When In2Pb (space group Fm-3m) is calculated with r2SCAN+D3(BJ) (remark: doubtful), the density of states within about 0.2 eV of the Fermi energy is 0.263 states/eV per atom. When Nb5Te2 (space group I4/mmm) is calculated with r2SCAN+D3(BJ), the ΔE_f is -0.28 eV atom⁻¹. When C6H4INO2 (space group P-1) (at 1.5 GPa) is calculated with HSE06+D3, the mean atomic volume is 11.4 Å³/atom. We ran hybrid DFT (HSE06) on SrCaTi4O10 (space group P1) (-1% biaxial strain in the (100) plane) and found that its calculated direct band gap is 4.730 eV, its E_strained − E_unstrained is 1.899 meV atom⁻¹ and its mean in-plane stress (negative in compression) is -1.974 GPa. When Cu4Zn3 (space group Immm) (at 7.5 GPa) is calculated with DFT-PBEsol, the mean atomic volume is 11.6 Å³/atom. As measured, unstrained CoSn2 (I4/mcm) has a volume of 18.42 Å³/atom (diffraction). We ran DFT (r2SCAN) on cobalt distannide (CoSn2) (space group I4/mcm) (+0.8% biaxial strain in the (100) plane) and found that its mean atomic volume is 18.3 Å³/atom. When LaMnSb2 (space group P4/nmm) is calculated with DFT-PBEsol, the mean atomic volume is 24.7 Å³/atom. We ran hybrid DFT (HSE06) on Rh5Cu2 (space group Immm) (+1.2% uniaxial strain along [001]) and found that its mean atomic volume is 13.2 Å³/atom.